DFT results

| Compound | Symmetry | System | Functional | Remark | Result | measured |
|---|---|---|---|---|---|---|
| SnPb4Ge5 | R3m | - | PET-MAD-S 1.6 (machine-learned potential) | - | bulk modulus 46 GPa | - |
| YSeF | Pnma | - | HISS | - | volume 21.9 Å³ per atom | volume 21.28 Å³/atom (diffraction) |
| AuCrS2 | R-3m | -1% biaxial strain in the (10-10) plane | PET-OMat-S (machine-learned potential) | - | highest zone-centre vibration of the computed cell 426.6 cm⁻¹; energy relative to the unstrained cell 2.643 meV/atom; mean in-plane stress, positive in tension -2.179 GPa | - |
| Lu2In2S | R-3m | - | SevenNet-l3i5 (machine-learned potential) | - | lowest optical phonon at the zone centre (negative if imaginary) 39.83 cm⁻¹ | - |
| CaZnGa2Al | I-4m2 | +3% biaxial strain in the (001) plane | PET-OMAD-S (machine-learned potential) | - | lowest optical phonon at the zone centre (negative if imaginary) 60.20 cm⁻¹ | - |
| CdHgZn3S3Te2 | Cm | - | PET-OMat-S (machine-learned potential) | - | bulk modulus 50 GPa | - |
| Al3B2As5 | R3m | -1.2% biaxial strain in the (10-10) plane | GGA-PBEsol | without LO-TO splitting | highest zone-center phonon 667 cm⁻¹ | - |
| Ca2VO3 | Immm | +0.8% uniaxial strain along [010] | HISS | - | calculated band gap 4.60 eV | - |
| Cd2SSe | R3m | +3% biaxial strain in the (0001) plane | r2SCAN meta-GGA | - | energy relative to the unstrained cell 12.86 meV/atom; mean in-plane stress, positive in tension 2.634 GPa | - |
| La2MgZnN | P4/mmm | at 1.5 GPa | GGA-PBEsol | - | lattice constant a 5.066 Å; lattice constant c 4.184 Å; density 5.901 g/cm³; mean distance to the nearest neighbour 2.507 Å; shortest distance from Mg to its first shell of neighbours 2.092 Å; longest distance from Mg to its first shell of neighbours 2.092 Å | - |
| Sn2PtSe5S | Cm | - | HSE06 hybrid DFT | - | calculated band gap 1.62 eV | - |
| Zr3RhAl3Ge2 | P-62m | - | GGA-PBEsol | - | calculated band gap 0.00 eV | - |
| Ag2CdSiSeTe3 | Cm | -3.6% biaxial strain in the (100) plane | DFT-LDA | - | volume 27.4 Å³ per atom | - |
| Au4Pb4Bi3Sb | P-43m | - | HSE06 hybrid DFT | - | volume 28.2 Å³ per atom | - |
| SrMgS2O8 | P-3m1 | - | GGA-PBEsol | - | shear modulus (Hill average) 37.78 GPa; Young's modulus (Hill average) 96.53 GPa; elastic constant C11 151.1 GPa; elastic constant C12 68.46 GPa; elastic constant C13 37.45 GPa | - |
| PtZn | P4/nmm | - | GGA-PBEsol | - | volume 14.3 Å³ per atom | PtZn (P4/mmm): volume 14.40 Å³/atom (diffraction) |